Formula & Space group & Case & Method & Remark & Result & experiment \\
\hline
Fe5Co & P2/m & - & r2SCAN+rVV10 & - & computed Eg 0.00 eV & - \\
CaNi2Ga2 & I4/mmm & - & hybrid DFT (HSE06) & doubtful: it includes the strain energy of another functional's geometry & formation energy from the elements -0.37 eV/atom & - \\
W5Ta3Mo & Imm2 & - & DFT (r2SCAN) & - & average distance d_avg from Ta to the 8 nearest atoms 2.797 Å & - \\
CaAgBi & P63mc & - & PET-OMAD-S (machine-learned potential) & - & volume 25.6 A^3/atom & - \\
SrCuSeF & P4/nmm & (100) surface, 4.0 Å film & SOGGA & - & computed smallest direct gap 0.901 eV & SrCuSeF (P4/nmm): band gap = 2.8 eV (film, UV-vis-NIR optical transmission) \\
trirutile NiTa2O6 & - & Ti-on-Ni substitution (Ti_Ni), 1 in 4 & DFT (r2SCAN) & - & net magnetic moment of the simulation cell (spin only) 6.003 Bohr magnetons; highest spin magnetic moment among all atomic sites 1.557 Bohr magnetons & - \\
B2 NiMn & Pm-3m & W substituting for Mn, 6.25% W & DFT (r2SCAN) & - & D(E) averaged from about 0.4 eV below to about 0.4 eV above EF 0.585 states/eV per atom; spin polarisation in the vicinity of the Fermi level -47.95 %; net magnetic moment of the simulation cell (spin only) 72.61 Bohr magnetons; highest spin magnetic moment among all atomic sites 3.882 Bohr magnetons & - \\
Ca2Pt3Cu & R-3m & neutral Pt-on-Ca antisite defect (Pt_Ca), 24-atom cell & DFT (LDA) & - & D(E) averaged from about 0.4 eV below to about 0.4 eV above EF 0.459 states/eV per atom & - \\
HfNb3C2N2 & Cm & - & DFT-PBEsol & - & compression modulus 308 GPa & - \\
IrSn & P-3m1 & Li-on-Ir substitution (Li_Ir), 1 in 18 & hybrid DFT (HSE06) & - & D(E) averaged from about 0.4 eV below to about 0.4 eV above EF 0.309 states/eV per atom & - \\
Ti6CoSe2 & P-62m & (10-10) face, 5.9 Å film & DFT (r2SCAN) & - & mean nearest-neighbour distance 2.524 Å; vertical distance between the film's topmost and bottommost nuclei 4.246 Å; minimum nearest-neighbour distance 2.335 Å & - \\
TiNb2Ga2 & P4/mbm & - & DFT (r2SCAN) & - & D(E) averaged from about 0.2 eV below to about 0.2 eV above EF 0.749 states/eV per atom & - \\
BaSrGe2 & Pmc2_1 & - & DFT-PBEsol & without LO-TO splitting & top zone-centre optical mode 196 cm⁻¹ & - \\
In3Al3P2Sb4 & P1 & neutral P-on-Al antisite defect (P_Al) (site 1 of 3), 24-atom cell & DFT (r2SCAN) & - & average outward displacement of the defect's nearest neighbors 0.026 Å; maximum change in position of a host atom 0.243 Å & - \\
Zr8N2O3 & C2/m & - & DFT (r2SCAN) & - & a-axis length 10.51 Å; b 6.488 Å; c lattice constant 5.664 Å & - \\
NbMo4Pt2Cu & P-4m2 & neutral Nb-on-Pt antisite defect (Nb_Pt), 32-atom cell, from the pure elements & AM05 & doubtful: it includes the strain energy of another functional's geometry & formation energy 1.01 eV & - \\
CuLi4 & I4/m & - & DFT (r2SCAN) & - & a-axis length 6.251 Å; c lattice constant 4.078 Å; density ρ 1.903 g/cm3; mean nearest-neighbour distance 2.734 Å; average distance d_avg from Cu to the 12 nearest atoms 2.797 Å & - \\
Ag2TeS2Se & Cmc2_1 & P-on-Se substitution (P_Se), 1 in 4 & hybrid DFT (HSE06) & - & computed largest spacing between adjacent energy levels near the Fermi level 1.378 eV; computed electronic gap between occupied and empty levels 0.000 eV & - \\
SrSbO2Cl & Cmcm & neutral Sb vacancy, 30-atom cell, from the pure elements & DFT (LDA) & - & formation energy 6.60 eV & - \\
Ag5Sn & - & thin (010)-oriented layer, about 9 Å thick ({110} on the underlying cubic axes) & HISS & doubtful & E_vac − EF 3.76 eV & - \\
SrMg2Ag4 & I4/mmm & (100) face, 7.2 Å film & r2SCAN+SOC & - & E_vac − EF 3.90 eV & - \\
TaNbMo2S8 & Pmm2 & Fe-on-Nb substitution (Fe_Nb), 1 in 4 & r2SCAN+D3(BJ) & - & a-axis length 3.233 Å; b 12.14 Å; c lattice constant 5.598 Å; mean dopant-site bond length (CN = 6) 2.319 Å; atomic volume change ΔΩ/Ω0 -0.741 % & - \\
Pt4Ag & R-3m & - & DFT-PBEsol & - & D(E) averaged from about 0.4 eV below to about 0.4 eV above EF 1.210 states/eV per atom & - \\
Hf2SnS6 & - & neutral S vacancy (V_S) in a sheet, 36-atom cell & hybrid DFT (HSE06) & doubtful & CBM depth below vacuum 5.25 eV & - \\